{"formula": "PbLi4P2", "sg": "Cmmm", "xc": "rev-vdW-DF2", "volume [Å^3/atom]": 18}
{"formula": "CaTiSeO6", "sg": "P-31m", "xc": "vdW-DF", "remark": "doubtful: it includes the strain energy of another functional's geometry", "energy relative to the P312 ordering [meV atom⁻¹]": 132.1}
{"formula": "chromous iodide (CrI2)", "sg": "Cmc21", "xc": "LDA", "remark": "doubtful: it relaxed to a cell whose proportions differ from the given one's by over 8%", "volume [Å^3/atom]": 30, "experiment": "volume 33.43 Å³/atom (diffraction)"}
{"formula": "Al6P4SbAs", "sg": "C222", "xc": "PBEsol+D3(BJ)", "calculated bandgap [eV]": 1.1}
{"formula": "Pd5Ag2Te", "sg": "I4mm", "case": "uniaxial strain ε = -1.2% along [001]", "xc": "HISS", "volume [Å^3/atom]": 17}
{"formula": "hafnium(IV) oxide (HfO2)", "sg": "Pmn21", "case": "shear strain of +1.12% between the [100] and [010] directions", "xc": "LDA", "calculated smallest direct gap [eV]": 3.928, "experiment": "unstrained HfO2 (monoclinic, P21/c): smallest direct gap 5.61 eV (powder, 300 K, diffuse reflectance)"}
{"formula": "Cr3As2O8", "sg": "P-1", "xc": "r²SCAN", "remark": "not the ground state; doubtful: two programs disagree under PBEsol", "maximum local spin moment [μB]": 3.261}
{"formula": "Ti3TaC3", "sg": "Cmcm", "xc": "GGA-PBEsol", "lowest zone-center optical phonon frequency (negative if imaginary) [1/cm]": 129.8}
{"formula": "Cd2AlO4", "sg": "I4/mmm", "xc": "RPA@r2SCAN", "E_form [eV atom⁻¹]": -1.7}
{"formula": "LaIn2BiTe4", "sg": "P2/m", "xc": "N12", "E_form [eV atom⁻¹]": -0.6}
{"formula": "Cd3Mg3Se2Te4", "sg": "Cm", "xc": "SCAN+rVV10", "remark": "doubtful: it includes the strain energy of another functional's geometry", "E_form [eV atom⁻¹]": -0.8}
{"formula": "In5NPSb3", "sg": "Cm", "xc": "SevenNet-l3i5 (machine-learned potential)", "bulk modulus B [GPa]": 41}
{"formula": "Nb5Mn4Rh", "sg": "P4/mmm", "xc": "LDA", "density of electronic states g(E) within roughly 0.2 eV on either side of the Fermi level [states/eV per atom]": 0.717}
{"formula": "AgGaP2Se6", "sg": "P-31c", "xc": "rev-vdW-DF2", "E_form [eV atom⁻¹]": -0.2}
{"formula": "Au2Bi2O2SSe", "sg": "P4mm", "xc": "GW (G0W0 from r2SCAN)", "calculated bandgap [eV]": 0.5}
{"formula": "CsAgPtF6", "sg": "P312", "xc": "HSE", "remark": "doubtful", "conduction-band effective mass [m0]": 3.37}
{"formula": "Nb2Fe3Sn2", "sg": "R3m", "xc": "AM05", "E_form [eV atom⁻¹]": -0.2}
{"formula": "niobium(IV) selenide (NbSe2)", "sg": "P63/mmc", "case": "biaxial ε_∥ = -1%, (0001) plane", "xc": "rev-vdW-DF2", "density of electronic states g(E) within roughly 0.4 eV on either side of the Fermi level [states/eV per atom]": 0.608, "strain energy per atom [meV atom⁻¹]": 2.480, "⟨σ_∥⟩ (tension positive) [GPa]": -1.847}
{"formula": "La2Pt8NiPd", "sg": "P63/mmc", "xc": "HISS", "calculated bandgap [eV]": 0.0}
{"formula": "La2NiSnO6", "sg": "P4/mmm", "xc": "GGA-PBEsol", "E_form [eV atom⁻¹]": -2.4}
{"formula": "Pb3Sb2O8", "sg": "C2/m", "case": "biaxial ε_∥ = -1.5%, (001) plane", "xc": "r2SCAN+rVV10", "volume [Å^3/atom]": 16}
{"formula": "CaMgTeSO8", "sg": "P3m1", "xc": "r²SCAN", "calculated smallest direct gap [eV]": 3.446}
{"formula": "V8Cr", "sg": "I4/mmm", "xc": "PBEsol+DMFT", "maximum PM-phase persistent d-shell moment [μB]": 0.272, "largest instantaneous d-shell magnetic moment [μB]": 1.963, "QP mass enhancement": 1.300}
{"formula": "Cd2Pb2Sb3P", "sg": "C2", "case": "lattice fixed to that of Cd2Ge2Sb3P", "xc": "LDA", "density of electronic states g(E) within roughly 0.2 eV on either side of the Fermi level [states/eV per atom]": 0.479}